BiTeI (space group P3m1, #156), (0001) surface plane / r2SCAN+rVV10 / surface energy γ: 0.13 J/m²
scheelite-type ZrGeO₄ / r2SCAN+rVV10 / net spin moment: 0.00 μ_B/atom
0.5-µm-thick InP doped at 1×10¹⁶ cm⁻³ / PBE phonon scattering with HSE06-matched bands in an energy-diffusion equation / electron drift velocity at the breakdown field: 0.548 10⁷ cm/s
Ga3InP4 on GaAs at −1% strain, cation first / GGA-PBEsol / barrier strain magnitude: 0.999 %
hafnium molybdenum sulfide (HfMoS) (space group P4/nmm, #129) / r2SCAN+rVV10 / net spin moment: 0.00 μ_B/atom
yttrium ruthenium silicide (YRuSi) (space group P4/nmm, #129) / r²SCAN / theoretical bandgap energy: 0.00 eV
Be₂Al₃As₃I₄ (space group C2, #5) / HSE06+D3 / theoretical bandgap energy: 2.54 eV
barium aluminum tantalum oxide (Ba₂AlTaO₆) (space group Fm-3m, #225) / r²SCAN / formation energy from the elements: -3.30 eV atom⁻¹
SiC: 4H-SiC with 2 O and 1 H added, structure 237e40 / r²SCAN / energy referenced to the starting point: -4.27 eV
Zr center in an STF zeosil containing 0 Ge / r2SCAN-D4 / H₂O binding energy: 96.7 kJ mol⁻¹ / CH₃CN binding energy: 119 kJ mol⁻¹ / density ρ: 1.78 g/cm^3 / pore limiting diameter: 4.7 Å
NV⁻ colour centre in diamond with one Si atom in the back position / VASP (PBE) / axial zero-field splitting: 2692 MHz / transverse zero-field splitting E: 91.4 MHz / anisotropic HFCC b of ¹³C at C1: 23.9 MHz
40% GaP-alloyed GaAs:Be (N_Be = 10^17.15 cm⁻³, T_growth = 600 °C, anion share = 0.7) / our DFT code (r2SCAN) / log10 hole carrier concentration (cm-3): 17.12 / solute supersaturation Δμ: -0.893 eV
mercury tantalum oxide (Hg₂Ta₂O₇) (space group Fd-3m, #227) / r²SCAN / formation energy from the elements: -2.15 eV atom⁻¹
+0.315%-strained Si with Al concentration 2×10¹³ cm⁻³ / VASP (PBEsol) (remark: the next with an even envelope) / energy gap to the next level: 21.1 meV
AuThNTe (space group P4/nmm, #129) / HSE / theoretical bandgap energy: 1.32 eV
Tb-Ni-Cd compound Tb₃Ni₂Cd₃ (space group Amm2, #38) / r²SCAN / formation energy from the elements: -0.39 eV atom⁻¹
ScHf2As3Se6 (space group P-31m) / r²SCAN / net spin moment: 0.00 μ_B/atom
Ge: germanium with 2 O and 1 Si added, structure 98b30d / r²SCAN / energy referenced to the starting point: 0.05 eV
germanium grown at 900 °C with gallium and antimony doping concentrations of 10^18 and 10^19.8 cm⁻³ / VASP (PBEsol) / log10 hole carrier concentration (cm-3): 17.13 / common logarithm of the compensating charge per cubic centimetre: 19.8 / solute supersaturation Δμ: 0.189 eV
thallium calcium iodide (TlCaI₃) (space group Pnma, #62) / r2SCAN+rVV10 / theoretical E_g (direct): 3.45 eV
Ba-Au compound BaAu (space group P6₃/mmc, #194), (10-11) surface plane / GGA-PBE / surface energy γ: 0.40 J/m²
Zn₂GaSe₃Br (space group P1, #1) / HSE / theoretical E_g (direct): 2.75 eV
scandium nickel silicide (ScNiSi) (space group Pnma, #62) / r²SCAN / cell volume per atom: 14.7 A^3/atom [experiment: volume 14.81 Å³/atom (diffraction)]
Li3AgRe4O8F16 (space group P1) / HSE / theoretical bandgap energy: 2.47 eV
tantalum-doped MoS₂ containing 30 mol% WS₂, with a dopant concentration of 10^20.7 cm⁻³, after growth in 10^−4 bar of hydrogen at 800 °C and anion share 1 followed by annealing at 675 °C / our DFT code (r2SCAN) (remark: hydrogen from H2 or its compound with the anion, whichever gives it the lower chemical potential; an upper limit) / common logarithm of the compensating charge per cubic centimetre: 12
Ta-Nb-Mo compound TaNbMo (space group Fmm2, #42) / r²SCAN / theoretical bandgap energy: 0.00 eV
barium gallium silicide (BaGaSi) (space group P-6m2, #187), (11-20) surface plane / r2SCAN+rVV10 / surface energy γ: 0.92 J/m²
LaCo2GeSi (space group I4mm) / r²SCAN / cell volume per atom: 16.8 A^3/atom
Ba₂Pt₂BBr₂ (space group I4/mmm, #139) / r²SCAN / formation energy from the elements: -1.45 eV atom⁻¹
GeSi alloy (Si content: 45%, Ga concentration: 10^17.8/cm³, growth: 600 °C in 10^−1 bar hydrogen, post-growth anneal: 300 °C) / VASP (PBEsol with hybrid band edges) (remark: an upper limit) / common logarithm of the compensating charge per cubic centimetre: 12
BN (space group F-43m, #216) / r2SCAN+rVV10 / formation energy from the elements: -1.39 eV atom⁻¹ [experiment: formation enthalpy -266.9 kJ/mol, or -1.383 eV/atom (powder, 298.15 K, fluorine bomb calorimetry)]
MgH₂F₄ (space group P2₁/c, #14) / r2SCAN+rVV10 / net spin moment: 0.00 μ_B/atom